triclinic rubidium tungsten oxide (Rb2W4O13) (P1, triclinic) by HSE06 hybrid DFT -> calculated least direct gap 3.62 eV, calculated band gap with spin-orbit coupling 3.15 eV
monoclinic H3ORb3 (Pm, monoclinic) by HSE06 hybrid DFT -> calculated least direct gap 4.45 eV
orthorhombic CN2Pb (Pnma, orthorhombic) by HSE06 hybrid DFT -> calculated least direct gap 2.88 eV, calculated band gap with spin-orbit coupling 2.40 eV
defect chalcopyrite Al2HgS4 by HSE06 hybrid DFT -> calculated least direct gap 3.28 eV
tetragonal barium strontium titanium oxide (BaSrTiO4) (I4mm, tetragonal) by HSE06 hybrid DFT -> calculated least direct gap 3.59 eV
tetragonal FMgRbS (I-4m2, tetragonal) by HSE06 hybrid DFT -> calculated least direct gap 3.71 eV
monoclinic silver bismuth cadmium selenide (AgBiCdSe3) (C2/m, monoclinic) by HSE06 hybrid DFT -> calculated least direct gap 1.36 eV
HP-Bi2O3 (P31c, trigonal) by HSE06 hybrid DFT -> calculated least direct gap 2.58 eV; vs experimental value: Bi2O3 (β, tetragonal, P-421c): band gap = 2.58 eV
rhombohedral lutetium silver telluride (LuAgTe2) (R-3m, rhombohedral) by HSE06 hybrid DFT -> calculated least direct gap 2.53 eV
orthorhombic rubidium platinum sulfide (Rb2Pt3S4) (Fmmm, orthorhombic) by HSE06 hybrid DFT -> calculated least direct gap 2.55 eV
magnesite (CMgO3) by HSE06 hybrid DFT -> calculated least direct gap 7.69 eV
monoclinic molybdenum oxide (MoO3) (Cc, monoclinic) by HSE06 hybrid DFT -> calculated least direct gap 4.00 eV; vs experimental value: MoO3 (orthorhombic alpha-MoO3, Pnma): smallest direct gap = 3.2 eV (nanostructure, diffuse reflectance spectroscopy)